Simulation summary

Within DFT-PBE, Ti₂ZnB₂ (space group Cmmm, no. 65) is found to have an E_form of -0.72 eV per atom.
Cs₂CuAuCl₆ (space group I4/mmm, no. 139) was studied in HSEsol, where its calculated energy gap equals 1.40 eV.
Within DFT-HSE06, K₄BeP₂ (space group R3̄m, no. 166) is found to have a calculated energy gap of 1.83 eV.
Cs₄MoO₄(O₂) (space group C2, no. 5) was studied in DD-r2SCANH with spin-orbit coupling, where its calculated energy gap equals 4.26 eV.
Within DFT-r2SCAN, K₄Na₅Rh₂O₉ (space group P1̄, no. 2) is found to have a magnetization M of 0.00 Bohr magnetons per atom.
Lu₂Mn₆O₉ (space group Cmc2₁, no. 36) was studied in r2SCAN+U, where its maximum magnetic moment on an individual atom equals 4.22 μ_B, its magnetic polarization J equals 0.00 T and its energetic preference for ferromagnetism over the lowest-lying alternative ordering equals -49.6 meV per magnetic atom.
La₂HfC₂ (space group P3̄m1, no. 164) was studied in r2SCAN+rVV10, where its magnetization M equals 0.00 Bohr magnetons per atom.
CoFe₃O₆ (space group P1̄, no. 2) was studied in r2SCAN+U, where its density ρ equals 5.33 g/cc and its decomposition energy (negative if stable) equals 40 meV per atom.
Ba2Bi2Te2S3 (space group P-4m2) was studied in r2SCAN+rVV10, where its magnetization M equals 0.00 Bohr magnetons per atom.
EuTiBO₅ (space group C2/c, no. 15) was studied in the Hubbard-I limit (on PBEsol, with multiplets scaled to measurement), where its valence-band-to-4f charge-transfer energy equals 3.08 eV and its lanthanide valence in the Hubbard-I approximation equals 3.
Within DFT-r2SCAN, CaMnSi₂O₆ (space group C2, no. 5) is found to have an E_form of -2.91 eV per atom. Measurements on CaMnSi2O6 (clinopyroxene, C2/c) find a formation enthalpy of -2947.2 kJ/mol (298 K).
Co₃Rh₄Ga (space group Im3̄m, no. 229) was studied in DFT-PBE, where its calculated energy gap equals 0.00 eV.
Within r2SCAN+U+rVV10, LiFeW₃Cl₁₂ (space group P2, no. 3) is found to have a magnetization M of 0.00 Bohr magnetons per atom.
Within DFT-PBEsol, KO₃ (space group I4/mcm, no. 140) (compare: mixture) is found to have a V0 (PBEsol) of 16.44 Å³ per atom, an energy of formation ΔEf (GGA-PBEsol) of -0.687 eV per atom and a maximum local magnetic moment (PBEsol) of 0.27 μ_B. In the lab, it shows a volume of 16.35 Å³/atom (diffraction) and a formation enthalpy of -260.2 kJ/mol (298 K).
CdI2-type CoO₂ (spin-unpolarized) was studied in r2SCAN+rVV10, where its density ρ equals 5.52 g/cc, its energy of cohesion equals 4.57 eV per atom and its electronic density of states at the Fermi level N(EF) equals 0.898 per eV per atom.
Within r2SCANh, double perovskite Pb₂MgTeO₆ (space group Fm3̄m, no. 225) is found to have a calculated Eg (direct) of 4.27 eV, a density ρ of 8.72 g/cc and a decomposition energy (negative if stable) of 8 meV per atom.
Li₅Fe₃Al₂O₁₀ (space group Pm, no. 6) was studied in r2SCAN+U, where its maximum magnetic moment on an individual atom equals 3.72 μ_B, its magnetic polarization J equals 0.00 T and its energetic preference for ferromagnetism over the lowest-lying alternative ordering equals -227 meV per magnetic atom.
Within DFT-r2SCAN, CaO2 (space group Cmce) (no spin) is found to have a density ρ of 3.18 g/cc and an energy of cohesion of 4.72 eV per atom. As measured, CaO2 (I4/mmm) has a density of 3.23 g/cm³.
CsPd3S4 (space group P6/mmm) was studied in DFT-r2SCAN, where its density ρ equals 4.48 g/cc, its decomposition energy (negative if stable) equals 85 meV per atom, its energy of cohesion equals 3.70 eV per atom and its electronic density of states at the Fermi level N(EF) equals 0.83 per eV per atom.
Within DFT-r2SCAN, NaGa₂ (space group Imma, no. 74) is found to have a density ρ of 4.43 g/cc, an energy of cohesion of 2.45 eV per atom and an electronic density of states at the Fermi level N(EF) of 0.40 per eV per atom.
CsTlPdF6 (space group F-43m) was studied in DFT-HSE06, where its calculated Eg (direct) equals 3.54 eV.
Within DFT-r2SCAN, TlLaTe₂ (space group R3̄m, no. 166) is found to have a magnetization M of 0.00 Bohr magnetons per atom.
K₂NiMnCl₆ (space group P4/mbm, no. 127) (transition: Néel) was studied in r2SCAN+U+rVV10 fit to orders, where its Weiss temperature θ from a fit to spin-configuration energies equals -239 K, its spin-wave bandwidth (total-energy mapping method) equals 131 meV and its magnon speed from a fit to the energies of magnetic configurations equals 14.3 km s⁻¹.
Within DFT-r2SCAN, YNiAs (space group P6₃/mmc, no. 194) is found to have a density ρ of 6.80 g/cc, an energy of cohesion of 5.05 eV per atom and an electronic density of states at the Fermi level N(EF) of 0.44 per eV per atom.